Simulation summary

| compound | symmetry | experiment | functional | remark | ΔEf [eV/atom] |
|---|---|---|---|---|---|
| Zn3Al | Imm2, #44 | - | PET-OMat-S (machine-learned potential) | - | 0.0 |
| BaFe2Se4 | I4/m | - | HSE06 hybrid DFT | not the ground state; doubtful: it includes the strain energy of another functional's geometry | -0.8 |
| Ti3Zn2NiInAl2 | Amm2 | - | HSE06 hybrid DFT | - | -0.3 |
| SiS2 | Pna21, #33 | SiS2 (Ibam): formation enthalpy -250 kJ/mol (298 K, thermochemical tables) | r²SCAN+D3(BJ) | - | -0.8 |
| wurtzite ZnSe | P63mc, #186 | ZnSe (F-43m): formation enthalpy -163 kJ/mol (298 K) | PET-OMAD-S (machine-learned potential) | - | -0.7 |
| BaPdAlSi2 | I4mm, #107 | - | OFR2 | - | -0.5 |
| wurtzite MgSe | - | MgSe (phase not stated): formation enthalpy -65.2 kcal/mol (298 K) | r2SCAN meta-GGA | - | -1.5 |
| NbRuNiAl | F-43m | - | HSE06 hybrid DFT | - | -0.5 |
| LaPtNiSi | R3m, #160 | - | DFT-LDA | - | -0.9 |
| Mg2InHf3Ir6 | Immm, #71 | - | r2SCAN meta-GGA | - | -0.8 |
| V3Ir5 | Amm2, #38 | - | BLYP | doubtful: it includes the strain energy of another functional's geometry | -0.4 |
| Au5GaSb | P4/mmm | - | r2SCAN meta-GGA | - | 0.0 |
| MnMo2Al3 | Cmmm, #65 | - | DFT (PBEsol) | not the ground state | -0.1 |
| SrPtNi | Imma | - | r2SCAN meta-GGA | - | -0.5 |
| MnPtCl6 | R-3, #148 | - | DFT (PBEsol) | - | -0.7 |
| ErMn2Si2 | I4/mmm, #139 | - | DFT (PBEsol) | - | -0.6 |
| SnGe2SeTe2 | P3m1, #156 | - | SCAN+rVV10 | - | -0.2 |
| In3PAs2 | Imm2, #44 | - | optB86b-vdW | - | -0.2 |
| W2TiAl | P42/mmc | - | SCAN | doubtful: it includes the strain energy of another functional's geometry | -0.1 |
| HgGaAlS3Se | P1 | - | PBEsol+D3(BJ) | - | -0.9 |
| AgPt5 | P4/mmm | - | HSE06 hybrid DFT | - | 0.0 |
| TaVIr2 | I-4m2, #119 | - | r²SCAN+rVV10 | doubtful: it includes the strain energy of another functional's geometry | -0.5 |
| In2AgZn | Pm, #6 | - | HSE06 hybrid DFT | - | 0.0 |
| TcNiPdSe6 | P312, #149 | - | r²SCAN+rVV10 | - | -0.3 |
| Mg4NbS5 | I4/m, #87 | - | MACE-MPA-0 (machine-learned potential) | - | -1.1 |
| Ni5Ag | P4/mmm | - | DFT (PBEsol) | - | 0.1 |
| SrMnRuAs2 | F222, #22 | - | DFT-LDA | not the ground state; doubtful: it includes the strain energy of another functional's geometry | -0.6 |
| Al4TeSeS2Br4 | P1 | - | r²SCAN+D3(BJ) | - | -1.2 |
| Ge3Al5 | Cmmm, #65 | - | r2SCAN meta-GGA | - | 0.2 |
| Zr2N | P-31m | - | r2SCAN meta-GGA | - | -1.3 |
| Sr4PbSe5 | I4/m, #87 | - | rev-vdW-DF2 | - | -1.8 |
| Zr2TiNbGe2 | P-4m2, #115 | - | r2SCAN meta-GGA | - | -0.8 |